Simulation summary

Calculations on 3C-silicon carbide with PBEsol yield a polycrystalline P-wave velocity of 12.10 km s⁻¹, a transverse sound velocity vt of the polycrystalline aggregate of 7.630 km s⁻¹ and a Debye temperature ΘD from the average sound velocity of 1147 K. In experiments on SiC (F-43m), the longitudinal speed of sound is 11.2 km/s (cubic) and the Debye temperature is 1200 K (3C, quoted as acoustic-phonon Debye temperature, approximate). In experiments on SiC (phase not stated), the transverse speed of sound is 7640 m/s (ceramic, density 3.1 g/cm3, acoustic microscopy pulse echo).
Calculations on AlIn3P4 (#156) with PBEsol yield a computed bandgap of 1.04 eV. Experiment gives AlIn3P4 (alloy, P63mc) a band gap of 2.05 eV (nanostructure, 300 K, cathodoluminescence).
Calculations on AlScN2 (#160) (ε_[1-100] = -0.5%, uniaxial) with SevenNet-0+D3(BJ) (machine-learned potential) yield an energy relative to the unstrained structure of 0.191 meV per atom and a stress along the uniaxial loading direction (positive for tension) of -0.999 GPa.
With PBE, we obtain for rock-salt MgSe (Fm-3m) a VRH shear modulus G of 41.60 GPa, a Hill-averaged Young's modulus of 101.7 GPa, an elastic constant C11 of 115.0 GPa, an elastic constant C12 of 33.89 GPa and an elastic constant C44 of 42.32 GPa.
Calculations on B2 PdBe (#221) with PBEsol yield an average DOS within approximately ±0.2 eV of the Fermi level of 0.402 states/eV per atom, an average vF of 6.021 10⁵ m/s, a VRH shear modulus G of 71.88 GPa, a Hill-averaged Young's modulus of 191.8 GPa, an elastic constant C11 of 261.7 GPa and an elastic constant C12 of 158.3 GPa.
Calculations on RuO2 (P42/mnm) (at 3 GPa) with optB88-vdW yield an average DOS within approximately ±0.2 eV of the Fermi level of 0.549 states/eV per atom.
Calculations on AlB2-type vanadium diboride (#191) (at 5 GPa) with PBEsol yield a phonon contribution to the basal-plane electrical resistivity at 300 K of 7.825 μΩ·cm, an e-ph resistivity at 300 K (I ∥ c) of 5.856 μΩ·cm, an electron-phonon coupling strength λ of 0.298 and an electron mean free path at 300 K of 10.56 nm. As measured, VB2 (P6/mmm) at ambient pressure has a resistivity of 13 μΩ cm and a resistivity of 16 μΩ cm.
Calculations on NbC (niobium(IV) carbide) (#187) with MS2 yield an average DOS within approximately ±0.2 eV of the Fermi level of 0.808 states/eV per atom and an average vF of 3.669 10⁵ m/s.
Calculations on rock salt strontia (#225) with PET-MAD-S 1.6+D3(BJ) (machine-learned potential) yield a volume per atom of 17.0 A^3/atom. When it is measured, the volume is 17.01 Å³/atom (diffraction).
With WC, we obtain for ZrW2 (Fd-3m) an average DOS within approximately ±0.2 eV of the Fermi level of 0.443 states/eV per atom.
Calculations on Cu2O (Pn-3m) (+1% uniaxial strain along [001]) with PBEsol yield a density ρ of 6.266 g cm⁻³, an avg. NN distance rNN of 1.833 angstrom, a d_min(O–first shell) of 1.833 angstrom, a maximum first-shell O–neighbour separation r_max of 1.833 angstrom and an average strain perpendicular to the loading direction of -0.471 %. Measurements on unstrained Cu2O (cubic, Pn-3m) find a density of 6 g/cm³ (298 K).
Calculations on rock-salt NaCl (Fm-3m) with rSCAN yield a directional harmonic mean hole mass ⟨1/mh*⟩⁻¹ of 1.311 mₑ.
Calculations on NbTaC2 (#129) (superlattice period 2 + 2) with PBEsol yield a ΔHf of -0.66 eV/atom.
With PBEsol, we obtain for Li (metallic lithium) (#229) (-2.25% biaxial strain parallel to (111), zero out-of-plane strain) a computed bandgap of 0.00 eV. Experiment gives unstrained Li (bcc, Im-3m) a band gap of 0 eV (a metal, no gap).
With r2SCAN, we obtain for SrZn2Sb2 (P-3m1) (+4.5% biaxial strain in the (0001) plane) a volume per atom of 28.8 A^3/atom. Measurements on unstrained SrZn2Sb2 (P-3m1) find a volume of 27.06 Å³/atom (diffraction).
With PBEsol, we obtain for ilmenite-type magnesium metagermanate an a of 4.962 angstrom, a lattice parameter c of 13.76 angstrom, a density ρ of 4.923 g cm⁻³, an avg. NN distance rNN of 1.902 angstrom, a d_min(Ge–first shell) of 1.872 angstrom and a maximum first-shell Ge–neighbour separation r_max of 1.959 angstrom. In the lab, it shows a = 4.932, c = 13.723 Å (ilmenite, 40 K, X-ray powder diffraction) and a density of 4.97 g/cm³ (ilmenite).
With PBEsol, we obtain for Ta2TiC3 (#164) an average DOS within approximately ±0.2 eV of the Fermi level of 0.303 states/eV per atom.
With PBEsol, we obtain for AgPt (#166) (cell parameters taken from PtCu) an avg. NN distance rNN of 2.635 angstrom and a ⟨dNN⟩ (Ag site, 12-fold coordination) of 2.667 angstrom.
With PBE0@PBE, we obtain for BeZnS2 (P3m1) (+2% uniaxial strain along [0001], other dimensions held) a computed bandgap of 4.88 eV.
With r2SCAN, we obtain for ZrTe (zirconium monotelluride) (#187) (ε_[0001] = -2.4%, uniaxial) a volume per atom of 24.2 A^3/atom. When unstrained ZrTe (P-6m2) is measured, the volume is 23.63 Å³/atom (diffraction).
With PBEsol, we obtain for NaAlSi (P4/nmm) (at 4 GPa) a volume per atom of 18.9 A^3/atom. Measurements on NaAlSi (P4/nmm) at ambient pressure find a volume of 21.03 Å³/atom (diffraction).
With PBEsol, we obtain for cristobalite-type boron arsenate an elastic constant C33 of 105.4 GPa, an elastic constant C44 of 48.05 GPa, a ν (Hill average) of 0.190, a polycrystalline P-wave velocity of 5.452 km s⁻¹, a transverse sound velocity vt of the polycrystalline aggregate of 3.374 km s⁻¹ and a Debye temperature ΘD from the average sound velocity of 489.2 K.
With r2SCAN, we obtain for Si (silicon) a volume per atom of 20.2 A^3/atom. As measured, Si (Fd-3m) has a volume of 20.02 Å³/atom (diffraction).
Calculations on PtZrGe (#216) (at 12 GPa) with PBEsol yield an a of 5.997 angstrom, a density ρ of 11.06 g cm⁻³, an avg. NN distance rNN of 2.597 angstrom, a d_min(Zr–first shell) of 2.597 angstrom, a maximum first-shell Zr–neighbour separation r_max of 2.597 angstrom and a relative volume change of -6.293 %.